First-principles data

formula & symmetry & system & theory & remark & result & measured \\
\hline
AuPt$_{2}$Sn & No. 123 & - & GGA-PBEsol & - & volume 17 Å³ per atom & - \\
YNiAs & No. 186 & at the lattice parameters of YPdAs & HSE & doubtful; without LO-TO splitting & top optical phonon 203 cm⁻¹ & - \\
TaRuCu & No. 107 & - & PET-MAD-S 1.6 (machine-learned potential) & - & volume 14 Å³ per atom & - \\
OsAlCl$_{6}$ & No. 166 & - & PBEsol+SOC & not the ground state & net moment 0.0 μB per atom & - \\
GdGaO$_{3}$ & No. 12 & - & GGA-PBEsol & doubtful & hole mass (harmonic mean over directions) 1.596 m_e & - \\
In$_{3}$GaN$_{4}$ & No. 215 & - & HISS & - & theoretical smallest direct gap 1.780 eV & - \\
Ta$_{4}$Ge$_{3}$P & No. 5 & - & LDA & doubtful: it includes the strain energy of another functional's geometry & energy of mixing from TaGe and TaP in the I41md structure 3.029 meV/atom & - \\
Be$_{3}$Zn$_{3}$S$_{4}$Te$_{2}$ & No. 156 & - & r²SCANh & - & theoretical band gap 2.4 eV & - \\
AlSi$_{5}$Mo$_{2}$Ru$_{4}$ & No. 139 & - & GGA-PBEsol & - & elastic constant C33 406.2 GPa; elastic constant C44 100.8 GPa; Poisson's ratio (Hill average) 0.321; longitudinal speed of sound in a polycrystal 6.863 km/s; transverse speed of sound in a polycrystal 3.525 km/s; elastic Debye temperature 501.6 K & - \\
zinc-blende SnGe & - & - & HSE & - & density of states within about 0.4 eV of the Fermi level 0.039 states/eV per atom; energy of mixing from Ge and Sn in the Fd-3m structure 33.40 meV/atom & - \\
LuIn$_{6}$GaN$_{8}$ & No. 156 & - & r²SCAN & - & hole mass (harmonic mean over directions) 0.278 m_e & - \\
YCuAl$_{5}$ & No. 123 & - & vdW-DF-cx & - & density of states within about 0.2 eV of the Fermi level 0.344 states/eV per atom & - \\
LiAlTe2O8 & C2/m & - & LDA & doubtful: it includes the strain energy of another functional's geometry & energy of formation -1.7 eV per atom & - \\
AlGaN$_{2}$ & No. 123 & - & PET-OMAD-S (machine-learned potential) & - & mean lattice thermal conductivity at 300 K 22.81 W/(m K); lattice thermal conductivity across the c axis at 300 K 25.02 W/(m K); lattice thermal conductivity along the c axis at 300 K 18.41 W/(m K); mean lattice thermal conductivity at 300 K with a single isotope of each element 22.98 W/(m K) & - \\
Li$_{2}$HfWO$_{6}$ & No. 148 & - & TPSSh & - & volume 11 Å³ per atom & - \\
Cu$_{6}$SnWSe$_{4}$S$_{4}$ & No. 44 & +2.4% equibiaxial strain in (010) & HSE & - & theoretical smallest direct gap 1.301 eV; energy relative to the unstrained cell 6.802 meV/atom; mean in-plane stress, positive in tension 2.059 GPa & - \\
IrAsTe & No. 31 & +2% equibiaxial strain in (100) & r²SCAN & without LO-TO splitting & top optical phonon 253 cm⁻¹ & - \\
CCl$_{2}$F$_{2}$ & No. 43 & - & HSE06+D3(BJ) & - & volume 21 Å³ per atom & - \\
ilmenite-type ZnGeO$_{3}$ & No. 148 & -2.4% equibiaxial strain in (0001) & r²SCAN & - & strain normal to the (0001) plane 1.836 % & - \\
BaSrCa$_{2}$O$_{2}$S$_{2}$ & No. 156 & - & MVS & doubtful & hole mass (harmonic mean over directions) 8.454 m_e & - \\
CuSiSbS & R3m & - & r²SCAN & - & hole mass (harmonic mean over directions) 0.289 m_e; shear modulus (Hill average) 38.21 GPa; Young's modulus (Hill average) 96.92 GPa; elastic constant C11 130.6 GPa; elastic constant C12 43.64 GPa & - \\
h-MgO & P63/mmc & at 4 GPa & rigid-ion Morse (force field) & - & volume 11 Å³ per atom & MgO (Fm-3m) at ambient pressure: volume 9.31 Å³/atom (296 K, diffraction) \\
PtRuAl$_{2}$ & No. 225 & - & GGA-PBEsol & without LO-TO splitting & top optical phonon 334 cm⁻¹ & - \\
WV$_{2}$B$_{6}$ & No. 191 & - & PET-OMAD-S (machine-learned potential) & - & bulk modulus 272 GPa & - \\
Ti2InC & R3m & - & HSE & - & theoretical band gap 0.0 eV & Ti2InC (P63/mmc): band gap 0 eV (a metal, no gap) \\
Ti$_{2}$N$_{2}$Se & No. 164 & - & GGA-PBEsol & - & volume 13 Å³ per atom & - \\
Nb$_{4}$VGe & No. 38 & - & PET-MAD-S 1.6 (machine-learned potential) & doubtful: the cell and its end members may not have kept one structure & energy of mixing from V5Ge and Nb5Ge in the Cmmm structure 25.85 meV/atom & - \\
FeRhNi4 & Amm2 & - & r²SCAN & - & volume 11 Å³ per atom & - \\
MgCd4S3Te2 & I-4m2 & - & GGA-PBEsol & - & lowest optical phonon at the zone centre (negative if imaginary) 30.51 cm⁻¹ & - \\
Be$_{2}$Hg$_{5}$Te$_{7}$ & No. 160 & - & PET-OMat-S (machine-learned potential) & - & elastic constant C44 14.77 GPa; Poisson's ratio (Hill average) 0.318; longitudinal speed of sound in a polycrystal 2.849 km/s; transverse speed of sound in a polycrystal 1.472 km/s; elastic Debye temperature 153.3 K & - \\
LaBiO$_{2}$Br$_{2}$ & No. 99 & - & r²SCAN & - & lowest optical phonon at the zone centre (negative if imaginary) 41.16 cm⁻¹; mean lattice thermal conductivity at 300 K 2.108 W/(m K); lattice thermal conductivity across the c axis at 300 K 2.894 W/(m K); lattice thermal conductivity along the c axis at 300 K 0.537 W/(m K); mean lattice thermal conductivity at 300 K with a single isotope of each element 2.116 W/(m K) & - \\
CN6O & Pnma & at 8 GPa & r²SCAN+D3(BJ) & - & volume 10 Å³ per atom & CN6O (Pnma) at ambient pressure: volume 13.58 Å³/atom (150 K, diffraction) \\